DFT results

Formula, Space group, Case, observed, Method, Volume [Å3/atom]
hexagonal-diamond Ge, P6₃/mmc, P = 3 GPa, "Ge (Fd-3m) at ambient pressure: volume = 22.64 Å³/atom (298 K, diffraction)", DFT-r2SCAN, 22.0
rock-salt ScBi, Fm-3m, -, -, DFT-PBEsol, 26.2
Ba, Fm-3m, -, "Ba (Im-3m): volume = 62.50 Å³/atom (5 K, diffraction)", revPBE, 56.2
cubic SiGe₇, P-43m, -, -, DFT-PBE, 23.6
tetragonal AgPb, P4/mmm, -, -, PET-OMAD-S (machine-learned potential), 22.7
cubic TaW₂Nb, F-43m, -, -, DFT-r2SCAN, 16.8
tetragonal TiSiC₂, P-4m2, (110) in-plane biaxial strain of -2.4%, -, PET-MAD-S 1.6 (machine-learned potential), 11.4
hexagonal WC, P-6m2, (10-10) in-plane biaxial strain of +2.25%, "unstrained WC (P-6m2): volume = 10.38 Å³/atom (300 K, diffraction)", revPBE, 11.0
Nowotny–Juza LiZnAs, -, -, -, DFT-PBEsol, 17.0
A15 V₃Co, -, -, -, DFT-PBEsol, 12.1
rhombohedral AgCuAl₂, R3m, -, -, DFT-PBEsol, 15.0
diamond (C), -, (001) in-plane biaxial strain of -1.6%, unstrained C (Fd-3m): volume = 5.67 Å³/atom (diffraction), DFT-r2SCAN, 5.5
tetragonal CaC₂, -, uniaxial strain ε = -1.5% along [110], unstrained CaC2 (P-1): volume = 16.32 Å³/atom (diffraction), DFT-PBEsol, 15.2
zinc-blende BeTe, -, (001) in-plane biaxial strain of +1.5%, -, DFT-PBEsol, 22.5
KI, Fm-3m, -, volume = 43.78 Å³/atom (diffraction), DFT-PBEsol, 43.1
cubic SrCl₂, -, -, volume = 28.23 Å³/atom (diffraction), DFT-r2SCAN, 28.6
tetragonal Hf₂CN, P4/mmm, -, -, DFT-PBEsol, 11.8
rhombohedral Sb, -, P = 0.5 GPa, Sb (R-3m) at ambient pressure: volume = 30.20 Å³/atom (diffraction), PBEsol+D3, 28.8
tetragonal YB₂, I4/mmm, -, YB2 (P6/mmm): volume = 12.12 Å³/atom (diffraction), DFT-r2SCAN, 15.8
orthorhombic ZrTiSi₄, F222, -, -, DFT-r2SCAN, 15.4
rhombohedral TaSiB₂, R-3m, -, -, PET-MAD-S 1.6 (machine-learned potential), 11.0
3C-SiC, -, uniaxial strain ε = +2% along [001], unstrained SiC (F-43m): volume = 10.35 Å³/atom (diffraction), Tersoff (force field), 10.5
tetragonal InAl₂P₂As, I-4m2, (001) in-plane biaxial strain of +3%, -, PBEsol+D3, 23.4
fluorite-type GeO₂, -, -, GeO2 (P42/mnm): volume = 9.20 Å³/atom (diffraction), DFT (LDA), 8.8